Q: What does PBEsol give for PtNi3Ge2Si2 (Amm2)?
A: The cell volume per atom is 12.8 Å³/atom.

Task: estimate the HSE06+D3 result for Cd$_4$Cl$_3$FAt$_4$ (I$\bar{4}$2m, #121).
Answer: cell volume per atom 29.6 Å³/atom

Task: estimate the GFN1-xTB (tight binding) result for Mo$_3$S$_3$Se$_2$Te (P3m1, #156) (uniaxial [1$\bar{1}$00] strain of +1.6%) (remark: doubtful: it relaxed to a cell whose proportions differ from the given one's by over 8%).
Answer: cell volume per atom 18.8 Å³/atom

Task: estimate the rev-vdW-DF2 result for AgIrS$_2$ (P$\bar{3}$m1, #164).
Answer: cell volume per atom 17.6 Å³/atom

Task: estimate the r2SCAN result for In5PAs4 (Imm2).
Answer: cell volume per atom 27.9 Å³/atom

Task: estimate the r2SCAN result for Ba$_4$GeP (P4/mmm, #123).
Answer: cell volume per atom 40.3 Å³/atom

Task: estimate the PET-MAD-S 1.6+D3(BJ) (machine-learned potential) result for KAgF$_6$ (R$\bar{3}$m, #166) (under 1.5 GPa).
Answer: cell volume per atom 13.7 Å³/atom

Task: estimate the optPBE-vdW result for GaBP$_2$ (R3m, #160) ((0001) in-plane biaxial strain of +3%).
Answer: cell volume per atom 17.1 Å³/atom

Task: estimate the PET-MAD-S 1.6 (machine-learned potential) result for ZrMo$_2$O$_8$ (C2/c, #15) (uniaxial [100] strain of -1%).
Answer: cell volume per atom 13.0 Å³/atom
Measurements on unstrained ZrMo2O8 (C2/c) find a volume of 13.00 Å³/atom (diffraction).

Q: What does PET-MAD-S 1.6 (machine-learned potential) give for Cs$_4$Na$_4$PoTe$_3$ (I4mm, #107)?
A: The cell volume per atom is 40.6 Å³/atom.

Q: What does r²SCAN+D3(BJ) give for WSSe (P-3m1)?
A: The cell volume per atom is 19.2 Å³/atom.

Task: estimate the SOGGA11 result for Ba$_2$IrCu (R3m, #160) (under 0.5 GPa).
Answer: cell volume per atom 38.0 Å³/atom

Task: estimate the rev-vdW-DF2 result for CdZn$_2$SSe$_2$ (Cm, #8) (uniaxial [100] strain of +3%).
Answer: cell volume per atom 24.4 Å³/atom

Task: estimate the r2SCAN result for TiSi$_3$C$_4$ (P3m1, #156) (uniaxial [0001] strain of +2.4%).
Answer: cell volume per atom 11.2 Å³/atom

Q: What does PBEsol give for TaMo5Rh2 (P-4m2)?
A: The cell volume per atom is 15.3 Å³/atom.

Task: estimate the r2SCAN result for MgCdHgZnSe4 (Pm).
Answer: cell volume per atom 26.7 Å³/atom

Task: estimate the SOGGA result for BeZnSe$_2$ (P$\bar{4}$m2, #115) (uniaxial [001] strain of -2%).
Answer: cell volume per atom 19.3 Å³/atom

Task: estimate the HSE06 result for HgPb$_2$Sn$_2$Te$_5$ (Imm2, #44).
Answer: cell volume per atom 32.2 Å³/atom

Task: estimate the HSE06 result for CdCu2ZnO4 (P-42m).
Answer: cell volume per atom 11.8 Å³/atom

Q: What does HSE06 give for NaHS (P2$_1$/m, #11)?
A: The cell volume per atom is 17.3 Å³/atom.

Q: What does PET-OMAD-S (machine-learned potential) give for K$_2$Li$_2$SeS (Imma, #74)?
A: The cell volume per atom is 22.4 Å³/atom.

Q: What does r2SCAN give for chalcopyrite CuGaTe$_2$?
A: The cell volume per atom is 27.3 Å³/atom.

Task: estimate the PET-OMat-S (machine-learned potential) result for MgZn$_4$S$_3$Te$_2$ (Imm2, #44).
Answer: cell volume per atom 24.4 Å³/atom

Q: What does SevenNet-0+D3(BJ) (machine-learned potential) give for BeHg$_3$S$_2$Se$_2$ (Fmm2, #42) ((001) in-plane biaxial strain of +1%)?
A: The cell volume per atom is 23.9 Å³/atom.

Task: estimate the HSE06 result for HgTe (F$\bar{4}$3m, #216).
Answer: cell volume per atom 35.4 Å³/atom
Experimentally, it has a volume of 33.85 Å³/atom (diffraction).

Q: What does vdW-DF3-opt2 give for Sr$_3$In$_2$SnGe (Imm2, #44)?
A: The cell volume per atom is 31.6 Å³/atom.

Q: What does SCAN give for Mn$_2$PtSn (F$\bar{4}$3m, #216) (remark: not the ground state)?
A: The cell volume per atom is 16.1 Å³/atom.

Q: What does r²SCAN+rVV10 give for LaNi$_3$Rh$_2$ (Cmmm, #65)?
A: The cell volume per atom is 15.1 Å³/atom.

Task: estimate the PBEsol result for CaAgI5Br (P1).
Answer: cell volume per atom 36.4 Å³/atom

Q: What does LDA give for ordered MoS0.5Se0.5Te (R3m, rhombohedral) (-2.4% biaxial strain in the (0001) plane)?
A: The cell volume per atom is 20.5 Å³/atom.

Task: estimate the PBEsol result for Mg$_2$Si$_2$PSbAs$_2$ (C2, #5) ((001) in-plane biaxial strain of -1.5%).
Answer: cell volume per atom 23.6 Å³/atom

Task: estimate the HSE06 result for Li$_3$MgZn$_6$Al$_2$ (R3m, #160).
Answer: cell volume per atom 16.5 Å³/atom